Computed values

GGA-PBE gives Al1 Ga1 N1 P1 [P3m1] (+1.2% uniaxial strain along [11-20]) an energy relative to the unstrained structure of 0.913 meV per atom and a σ_uniaxial (tensile > 0) of 1.466 GPa.
Experimentally, unstrained CaS (Fm-3m) has a highest zone-centre phonon of 229 cm⁻¹ (single crystal, infrared reflection). GGA-PBE gives B1 CaS (+1% uniaxial strain along [001]) (remark: without LO-TO splitting) a highest optical phonon frequency at Γ of 219 cm^-1.
SCAN gives ordered Sn0.25Ge0.75Te [Cm] an atomic volume of 28.1 Å^3/atom.
r2SCAN meta-GGA gives Al1 Nb1 O8 Zr2 [I-4] an electron band mass of 1.43 m₀.
r2SCAN meta-GGA gives Hf2 N7 Zr5 [C2/m] (C2/m order with 38% unlike pairs) a heat of formation of -2.00 eV atom⁻¹.
DFT-LDA gives an isolated sheet of Ge3 S1 Se5 (on the lattice of Pt3SSe5) (remark: doubtful) a workfunction of 6.05 eV.
Experiment gives MnPd (CuAuI type, P4/mmm) an ordered moment of 4.4 μB (for Mn, 298 K, neutron diffraction). WC predicts that B2 MnPd has a DOS within ~0.4 eV of EF of 0.601 states/eV per atom and a largest atomic spin magnetic moment of 3.899 Bohr magnetons.
In the lab, PbSe (Fm-3m) shows a volume of 28.67 Å³/atom (298 K, diffraction). GFN1-xTB (tight binding) gives B1 PbSe an atomic volume of 26.0 Å^3/atom.
GGA-PBEsol predicts that Ga1 Tl1 Y1 [P-62m] has a heat of formation of -0.45 eV atom⁻¹.
r2SCAN meta-GGA gives Ag3 W4 [Fmm2] (-3% uniaxial strain along [001]) an a of 3.210 angstrom, a lattice parameter b of 4.417 angstrom, a length of lattice vector c of 31.85 angstrom, a calculated density of 15.57 g/cm^3, an average nearest-neighbor distance of 2.720 angstrom and a minimum first-shell distance around Ag of 2.730 angstrom.
optB88-vdW predicts that Ca1 In10 Rh2 Zr1 [Pmmm] (-3.6% uniaxial strain along [001]) has a DOS within ~0.4 eV of EF of 0.422 states/eV per atom, an energy relative to the unstrained structure of 8.025 meV per atom and a σ_uniaxial (tensile > 0) of -3.144 GPa.
DFT-LDA gives Mo1 Se2 Ta1 Te2 [P-6m2] a DOS within ~0.2 eV of EF of 0.841 states/eV per atom.
GGA-PBEsol gives VTi3Si2Ge2 [Pm] a DOS within ~0.2 eV of EF of 0.526 states/eV per atom.
GGA-PBEsol gives Hf2 O6 Zr1 [P-3m1] an atomic volume of 10.7 Å^3/atom.
revPBE+D3 predicts that ordered GaSb0.25P0.75 [P-43m] has a heat of formation of -0.34 eV atom⁻¹.
SevenNet-l3i5 (machine-learned potential) gives O4 Sc1 Ta1 [Pc] a lowest zone-centre optic mode frequency (negative when imaginary) of 84.99 cm^-1.